Calculated properties

[HISS+SOC] rhombohedral Na2HfTeO6 (R-3): computed smallest direct gap = 6.356 eV
[hybrid DFT (HSE06)] cubic ordered Rb0.5K0.5Br (Fm-3m), lattice parameters set to RbKCl2 values: computed smallest direct gap = 5.942 eV
[hybrid DFT (HSE06)] Mg2HgZn5Se8 (P3m1), +1.5% uniaxial strain along [11-20]: computed smallest direct gap = 1.478 eV, strain energy = 1.086 meV atom⁻¹, uniaxial normal stress (compression negative) = 0.937 GPa
[rVV10] trigonal W2CrSe4Te2 (P3m1), -3.6% [0001] uniaxial strain, lateral dimensions fixed (remark: not the ground state; doubtful): computed smallest direct gap = 0.623 eV
[AM05] cubic MgTiF6 (magnesium fluorotitanate) (Fm-3m): computed smallest direct gap = 4.563 eV
[hybrid DFT (HSE06)] orthorhombic ScNbO4 (scandium orthoniobate) (Pnc2): computed smallest direct gap = 5.022 eV [lab value: ScNbO4 (monoclinic wolframite-type, P2/c): band gap 4.8 eV (powder, UV-vis diffuse reflectance)]
[TASK] tetragonal SiC (carborundum) (P42/mnm), (001) in-plane biaxial strain of +0.8%: computed smallest direct gap = 4.022 eV [lab value: unstrained SiC (cubic, F-43m): smallest direct gap 6.0 eV (300 K)]
[hybrid DFT (HSE06)] Rb2CuAuO4 (Amm2): computed smallest direct gap = 2.873 eV
[DFT (r2SCAN)] tetragonal ordered Cd0.8Hg0.2Se0.2Te0.8 (I-4): computed smallest direct gap = 0.774 eV
[hybrid DFT (HSE06)] monoclinic SrGa4O7 (C2/c), -0.8% uniaxial strain parallel to [001]: computed smallest direct gap = 4.319 eV, strain energy = 0.420 meV atom⁻¹, uniaxial normal stress (compression negative) = -1.193 GPa
[DFT (r2SCAN)] tetragonal HfSnO4 (P-421m): computed smallest direct gap = 3.353 eV
[RS-DDH] InAlS3 (C2/m): computed smallest direct gap = 2.818 eV
[hybrid DFT (HSE06)] monoclinic RbNaTeBr4Cl2 (C2): computed smallest direct gap = 3.502 eV
[DFT (LDA)] Cs2AgAuTiS4 (C222): computed smallest direct gap = 1.716 eV
[DD-RSH-CAM] orthorhombic ordered Mg0.2Hg0.4Zn0.4Te (Imm2): computed smallest direct gap = 1.351 eV
[DFT-PBEsol] orthorhombic CaF2 (calcium difluoride) (Pnnm): computed smallest direct gap = 6.830 eV [lab value: CaF2 (fluorite, Fm-3m): smallest direct gap 11.7 eV (single crystal, Γ15-Γ1 interband transition, above exciton peak, reflection spectra)]